Formula, Symmetry, Case, Theory, Remark, Result, observed
SiGeO4, "I-4, #82", 1/1 superlattice, r2SCAN meta-GGA, doubtful: two programs disagree under PBEsol, hole mass (harmonic mean over directions) 4.971 m_e, -
NpO2F2, -, "sheet, two layers, parallel, O over O", HSE06 hybrid DFT, -, ionization potential 9.62 eV, -
SrCaMg4In2O2, P4/mmm, 2 + 2 superlattice, MACE-MPA-0 (machine-learned potential), -, energy of formation -1.10 eV per atom, -
K6OSeS, "P3m1, #156", 1/1 superlattice, MACE-MPA-0 (machine-learned potential), -, shear modulus (Hill average) 12.39 GPa; Young's modulus (Hill average) 30.99 GPa; highest zone-centre vibration of the computed cell 284.2 cm⁻¹; Poisson's ratio (Hill average) 0.250; longitudinal speed of sound in a polycrystal 3.987 km/s; transverse speed of sound in a polycrystal 2.301 km/s, -
Lu2NAs, "R-3m, #166", -, OFR2, doubtful: it includes the strain energy of another functional's geometry, energy of formation -1.60 eV per atom, -
NaCl-type GaTe, -, -, r2SCAN+D3(BJ), -, theoretical band gap 0.00 eV, "GaTe (layered, C2/m): band gap = 1.8 eV (0 K)"
Ni2ZrTi, "Pm, #6", 1/1 superlattice, DFT (PBEsol), -, mean distance from Ti to its 7 nearest neighbours 2.596 Å; mean distance from Zr to its 7 nearest neighbours 2.625 Å, -
Ba4SbBiO, "I4mm, #107", -, DFT (PBEsol), -, volume 35.8 Å³ per atom, -
Ga2RuIr, "Fm-3m, #225", -, DFT (PBEsol), -, density of states within about 0.4 eV of the Fermi level 0.407 states/eV per atom, -
SrPt2SnSi, "P4/nmm, #129", -, vdW-DF-cx, "doubtful: the cells may differ in a second way, such as a distortion that only some of them made, so their differences needn't come from the stated change", density of states within about 0.4 eV of the Fermi level 0.447 states/eV per atom, -
Ta6AlGa, "Amm2, #38", 1/1 superlattice, r2SCAN meta-GGA, doubtful: two programs disagree under PBEsol, extinction coefficient at 589 nm 3.376; extinction coefficient at 193 nm 2.388, -
Cr2CN, "P-6m2, #187", 1/1 superlattice, PET-OMat-S (machine-learned potential), -, bulk modulus 312 GPa, -
B2AsP, "P-4m2, #115", 4/4 superlattice, MACE-MPA-0 (machine-learned potential), -, volume 12.7 Å³ per atom, -
K2TaNbO6, "R3m, #160", 2/2 superlattice, DFT (PBEsol), -, volume 12.7 Å³ per atom, -
BaCaAu6Ga2, "P4mm, #99", 1/1 superlattice, DFT (PBEsol), -, energy of formation -0.51 eV per atom, -
ZrTiTa2Co2, "Cmme, #67", 2/2 superlattice, MACE-MPA-0 (machine-learned potential), -, energy of formation -0.25 eV per atom, -
Nb2Mo4Co3Ru3, "Pmm2, #25", 1/1 superlattice, DFT (PBEsol), -, volume 13.9 Å³ per atom, -
CoAgPtNiAl4, Pmmm, 1 + 1 superlattice, DFT (PBEsol), -, bulk modulus 165 GPa, -
TmCd3, "Pm-3m, #221", -, WC, -, density of states within about 0.4 eV of the Fermi level 2.875 states/eV per atom; spin polarisation near the Fermi level -79.00 %; largest spin moment on one atom 1.273 μB, -
LaYPt4Ga4, P4mm, 1 + 1 superlattice, AM05, -, density of states within about 0.4 eV of the Fermi level 0.578 states/eV per atom, -
PbFCl-type BiOBr, -, -, OFR2, doubtful: it includes the strain energy of another functional's geometry, energy of formation -1.29 eV per atom, formation enthalpy = -297 kJ/mol
AlGa, "Amm2, #38", 1/1 superlattice, r2SCAN meta-GGA, -, mean distance from Al to its 8 nearest neighbours 2.771 Å, -
VPdPt, "Pmmm, #47", 1/1 superlattice, DFT (PBEsol), -, elastic Debye temperature 392.2 K, -
Nb4Co4InGa, "Pmc2_1, #26", 2/2 superlattice, DFT (PBEsol), -, volume 14.4 Å³ per atom, -
CoVSe3, P21/m, -, optPBE-vdW, -, density of states within about 0.4 eV of the Fermi level 0.719 states/eV per atom, -
Ta6RhSb, "P-4m2, #115", 2/2 superlattice, r2SCAN meta-GGA, -, density 15.40 g/cm³; mean distance to the nearest neighbour 2.647 Å; lattice constant a 5.206 Å; lattice constant c 10.43 Å; mean distance from Rh to its 12 nearest neighbours 2.891 Å; mean distance from Sb to its 12 nearest neighbours 2.934 Å, -
Cu10AlIn, "P-62m, #189", 2/2 superlattice, r2SCAN meta-GGA, -, volume 12.5 Å³ per atom, -
TaMo3, "Fm-3m, #225", -, OFR2, -, theoretical band gap 0.00 eV, -
cubic BaSnO3, Pm-3m, -, DFT (PBEsol), -, volume 14.0 Å³ per atom, volume = 13.87 Å³/atom (diffraction)
TiCuAu, P6/mmm, 1 + 1 superlattice, r2SCAN meta-GGA, -, theoretical band gap 0.00 eV, -
TaNbN2, "Pbcm, #57", 2/2 superlattice, DFT (PBEsol), -, energy of formation -1.29 eV per atom, -
MnCr, "P4/nmm, #129", 4/4 superlattice, r2SCAN meta-GGA, -, theoretical band gap 0.00 eV, -